{"compound": "Mn2SbCd", "space_group": "P-6m2", "method": "DFT-PBE", "ΔE_f [eV/atom]": 0.31}
{"compound": "rutile hafnia", "method": "SCAN", "computed band gap E_g [eV]": 4.44, "experiment": "HfO2 (phase not stated): band gap = 5.8 eV (approximate value)"}
{"compound": "alpha-cristobalite silica", "method": "DFT-PBE", "ΔE relative to P6322 [meV/atom]": -2.64}
{"compound": "CuO (cupric oxide)", "space_group": "P63mc", "method": "DFT (LDA)", "near-Fermi-level density of states (DOS, window half-width ≈ 0.2 eV) [states/eV per atom]": 1.153, "⟨v_F⟩ [10⁵ m/s]": 2.233}
{"compound": "ZrSi5N8", "space_group": "Pm", "method": "DFT-PBE", "harmonic average of the effective mass of holes over crystal directions [m₀]": 1.168}
{"compound": "ordered Ge0.5Si0.5C", "space_group": "P-6m2", "method": "HSE03", "computed minimum direct energy gap [eV]": 0.822}
{"compound": "HfSSe", "system": "sheet, +1% biaxial strain in its plane", "method": "DFT (LDA)", "strain-induced change in total energy [meV/atom]": 1.633, "avg. in-plane σ_2D (tension > 0) [N/m]": 0.930}
{"compound": "Y2HfSiO7", "space_group": "Cm", "method": "DFT-PBEsol", "remark": "doubtful", "harmonic average of the effective mass of holes over crystal directions [m₀]": 1.666}
{"compound": "Ba2ZrTiO6", "space_group": "Pmm2", "method": "DFT-PBE", "remark": "doubtful", "harmonic average of the effective mass of holes over crystal directions [m₀]": 1.293}
{"compound": "TaSiC2", "space_group": "P63mc", "system": "at a pressure of 9 GPa", "method": "DFT-PBEsol", "computed band gap E_g [eV]": 0.00}
{"compound": "PdHfO3", "space_group": "R-3", "system": "fixed NiHfO3 cell", "method": "PET-OMat-S (machine-learned potential)", "bulk elastic modulus [GPa]": 234}
{"compound": "TiWCN", "space_group": "R3m", "method": "DFT-PBE", "atomic volume [Å^3/atom]": 10.2}
{"compound": "Fe9NiPd2", "space_group": "P4/mmm", "method": "EAM (force field)", "remark": "doubtful: it relaxed to a cell whose proportions differ from the given one's by over 8%", "atomic volume [Å^3/atom]": 12.1}
{"compound": "La4B2N5", "space_group": "C2/m", "system": "+0.8% [100] uniaxial strain", "method": "DFT-PBEsol", "near-Fermi-level density of states (DOS, window half-width ≈ 0.4 eV) [states/eV per atom]": 0.142, "strain-induced change in total energy [meV/atom]": 0.636, "uniaxial stress σ (positive in tension) [GPa]": 1.775}
{"compound": "TiVO4", "space_group": "I-4m2", "system": "initially of Imm2 symmetry", "method": "DFT-PBEsol", "mass per unit volume [g/cc]": 4.128, "average nearest-neighbor distance [Å]": 1.908, "a-axis lattice constant [Å]": 3.740, "c [Å]": 9.362, "shortest interatomic distance involving V [Å]": 1.900}
{"compound": "Ag2PdO2", "space_group": "Immm", "method": "DFT-PBEsol", "atomic volume [Å^3/atom]": 13.3, "experiment": "volume = 13.56 Å³/atom (diffraction)"}